Computed values

| crystal | space group | system | method | remark | volume per atom [A^3/atom] | experiment |
|---|---|---|---|---|---|---|
| ZnPdLuYO$_{6}$ | No. 146 | - | B3PW91 | - | 12 | - |
| Pb$_{5}$SnIr$_{6}$ | No. 155 | - | DFT (r2SCAN) | - | 21 | - |
| HgNaRbF$_{6}$ | No. 149 | - | DFT (r2SCAN) | - | 19 | - |
| hexagonal GaN | - | - | DFT (r2SCAN) | - | 11 | volume = 11.52 Å³/atom (diffraction) |
| Ta2NbIrNi2 | I4mm | - | DFT (r2SCAN) | - | 15 | - |
| In6Bi3Pt | Cm | - | PET-OMat-S (machine-learned potential) | doubtful: it relaxed to a cell whose proportions differ from the given one's by over 8% | 31 | - |
| Ba2LuTaO6 | Fm-3m | - | HISS+SOC | - | 15 | - |
| Al$_{2}$NP | No. 31 | at 6 gigapascals | PET-MAD-S 1.6 (machine-learned potential) | - | 14 | - |
| GaInPAs | No. 156 | - | DFT (PBEsol) | - | 24 | - |
| ZrHfO$_{4}$ | No. 119 | - | PET-OMat-S (machine-learned potential) | - | 14 | - |
| Mn2Co3Al | Cmmm | - | HSEsol | doubtful | 12 | - |
| MgPb3Sn2Te6 | C2/m | at 4 GPa | hybrid DFT (HSE06) | - | 30 | - |
| Fe$_{2}$Pt$_{5}$Mn | No. 139 | - | PET-OMat-S (machine-learned potential) | not the ground state | 15 | - |
| Na$_{2}$Cs$_{4}$PAs | No. 187 | - | PET-MAD-S 1.6 (machine-learned potential) | - | 40 | - |
| SnCs$_{2}$Cl$_{2}$I$_{2}$ | No. 139 | +1.6% equibiaxial strain in (100) | DFT (LDA) | - | 40 | - |
| M-type TaYO$_{4}$ | - | - | DFT (r2SCAN) | - | 12 | TaYO4 (P2/c): volume = 12.22 Å³/atom (diffraction) |
| Rh5Ru | P4/mmm | - | DFT (PBEsol) | - | 13 | - |
| Zn$_{4}$MgS$_{5}$ | No. 160 | - | DFT (r2SCAN) | - | 20 | - |
| ZnNb$_{2}$Sc | No. 123 | - | DFT (r2SCAN) | - | 18 | - |
| HfRu2P2 | I4/mmm | - | r2SCAN-L | - | 15 | - |
| Pb$_{2}$FeNaO$_{6}$ | No. 146 | - | hybrid DFT (HSE06) | - | 13 | - |
| MgZnHg4Se4Te2 | Cm | at 8 GPa | HISS | - | 25 | - |
| AlFe | No. 74 | at 6 gigapascals | DFT (r2SCAN) | doubtful: the cells may differ in a second way, such as a distortion that only some of them made, so their differences needn't come from the stated change | 12 | AlFe (Pm-3m) at ambient pressure: volume = 12.32 Å³/atom (diffraction) |
| GaBN$_{2}$ | No. 26 | - | PET-MAD-S 1.6 (machine-learned potential) | - | 8 | - |